First-principles data

Q: What does DFT (PBEsol) give for a neutral H interstitial in K6Si2O7 (space group P21/c) (30-atom cell, from the pure elements)?
A: The E_f is 2.0 eV.

Q: What does DFT (PBEsol) give for PbSnSSe (space group #160) (remark: doubtful: the gap is so narrow that the bands may be crossed or inverted)?
A: The calculated E_gap is 0.0 eV.

Task: estimate the rSCAN result for a neutral V_Ge center (next to 4 Si) in Ge2Si3 (space group #8) (30-atom cell, Si-rich growth conditions) (remark: doubtful: it includes the strain energy of another functional's geometry).
Answer: E_f 4.2 eV

Task: estimate the DFT (PBEsol) result for a Ge_P center in hexagonal Li3P (space group #194) (12.5% Ge-doped, under +2% (0001) epitaxial strain) (remark: doubtful).
Answer: cell spin magnetic moment 0.110 μ_B and largest atomic spin magnetic moment 0.021 μ_B

Task: estimate the revTPSS result for PdAu (space group #166) (remark: doubtful).
Answer: density of states within about 0.4 eV of the Fermi energy 0.657 states/eV per atom

Task: estimate the HSE06@PBE result for the (110) facet of 3C-SiC (9.2 Å thick hydrogen-passivated film).
Answer: EA 2.7 eV

Q: What does DFT (PBE) give for a neutral V_Zr center (15-fold site) in Zr3AlN (space group #63) (simulation box of 30 atoms)?
A: The density of states within about 0.4 eV of the Fermi energy is 0.642 states/eV per atom.

Q: What does optB88-vdW give for Si4C (space group #8)?
A: The density of states within about 0.4 eV of the Fermi energy is 0.142 states/eV per atom.

Q: What does HSE06@PBE give for a 2D form of 4H-CdI2 (N = 3 layers)?
A: The VBM depth below vacuum is 6.8 eV.

As measured, Cu2HfP2 (P-3m1) has a = 3.799, c = 6.16 Å (powder).
Q: What does DFT (PBEsol) give for Cu2HfP2 (space group #164)?
A: The lattice constant a is 3.760 Å and the c is 6.065 Å.

When bulk AlN (hexagonal, P63mc) is measured, the band gap is 6.0 eV.
Task: estimate the HSE06+D3(BJ)-ATM result for the (10-10) surface of wurtzite AlN (space group P63mc) (13.5 Å film).
Answer: calculated E_gap 3.9 eV

Task: estimate the PBE+U+D3 result for the (100) facet of LaCuOSe (space group #129) (film thickness 6.0 Å).
Answer: EA 2.0 eV

Task: estimate the DFT-LDA result for the (100) facet of Fe2GaAs (space group #4) (film thickness 13.6 Å) (remark: doubtful).
Answer: electron work function 4.7 eV

Measurements on GeSb2Te4 (R-3m) find a = 4.252, c = 41.13 Å (21-layer polytype, powder, X-ray diffraction).
Q: What does DFT (PBEsol) give for GeSb2Te4 (space group #166)?
A: The lattice constant a is 4.245 Å and the c is 38.82 Å.

Q: What does DFT (PBE) give for a neutral V_Pt center in PtNiGeSi (space group #11) (simulation box of 32 atoms)?
A: The average nearest-neighbor outward relaxation at the defect site is -0.081 Å and the largest displacement of a host atom is 0.184 Å.

Q: What does DFT-LDA give for a Bi_S center (site 2 of 2) in BaSrS2O6 (space group #6) (dopant: Bi, 12.5%) (remark: doubtful)?
A: The cell spin magnetic moment is 0.989 μ_B.

Q: What does DFT-LDA give for the (010) facet of InGa2Al2As5 (space group #8) (film thickness 6.2 Å)?
A: The VBM depth below vacuum is 5.2 eV.

In experiments on LaTe (Fm-3m), the formation enthalpy is -279.2 kJ/mol (298 K, Knudsen effusion mass spectrometry).
Task: estimate the DFT (PBEsol) result for rock-salt LaTe.
Answer: formation energy -1.6 eV/atom

Task: estimate the DFT (PBEsol) result for YAlO3 (space group #167).
Answer: calculated E_gap 5.0 eV

Q: What does DFT (PBE) give for the (111) facet of CaF2-type NiSi2 (film thickness 6.3 Å)?
A: The density of states within about 0.2 eV of the Fermi energy is 0.457 states/eV per atom.

Q: What does DFT (PBEsol) give for the (10-10) surface of Li5In4 (space group P-3m1) (8.2 Å film) (remark: doubtful: the cells may differ in a second way, such as a distortion that only some of them made, so their differences needn't come from the stated change)?
A: The average nearest-neighbour interatomic distance is 2.840 Å, the vertical distance between the film's topmost and bottommost nuclei is 7.904 Å and the shortest interatomic distance is 2.749 Å.

Task: estimate the PBE+D3(BJ) result for SnSSe (space group C2/m).
Answer: mean atomic volume 24 Å^3/atom

Q: What does PBE+D3 give for Cs2LiCl3 (space group #63) (remark: doubtful: it includes the strain energy of another functional's geometry)?
A: The formation energy is -2.1 eV/atom.

Q: What does rev-vdW-DF2 give for a 2D form of SnGeSb4Te8 (space group #10) (thickness 1 layer)?
A: The EA is 4.4 eV.

In experiments on TiO2 (rutile, P42/mnm), the electron affinity is 3.9 eV (approximate).
Task: estimate the DFT-LDA result for the (001) surface of TiO2-II (space group Pbcn) (7.3 Å film).
Answer: EA 4.9 eV

Task: estimate the PBE+rVV10L result for a sheet of HfTaTe4 (space group P2/m) (2 layers).
Answer: density of states within about 0.2 eV of the Fermi energy 0.516 states/eV per atom

Q: What does PET-OMAD-S (machine-learned potential) give for CdAl5 (space group P2/m)?
A: The formation energy is 0.1 eV/atom.

Q: What does DFT (PBEsol) give for an In_Al center in gahnite (ZnAl2O4) (1 of 8 replaced)?
A: The energy of substitution is 4.6 eV.

Task: estimate the DFT (PBEsol) result for the (010) surface of SnGeTe2 (space group Cm) (6.5 Å film).
Answer: average nearest-neighbour interatomic distance 2.752 Å, vertical distance between the film's topmost and bottommost nuclei 4.278 Å and shortest interatomic distance 2.566 Å

Q: What does DFT (PBEsol) give for the (11-20) facet of Si3Ge2Sn (space group #156) (4.0 Å thick hydrogen-passivated film)?
A: The excess energy per unit surface area vs. the bulk and free H2 molecules is 0.222 J m-2.

Task: estimate the DFT (PBE) result for an Al_Si center (site 2 of 3) in Ge11Si3 (space group #8) (1 of 9 replaced) (remark: doubtful).
Answer: energy of substitution 0.1 eV

Task: estimate the DFT (PBE) result for a neutral V_C center in TiHfCN (space group #160) (simulation box of 28 atoms).
Answer: density of states within about 0.4 eV of the Fermi energy 0.299 states/eV per atom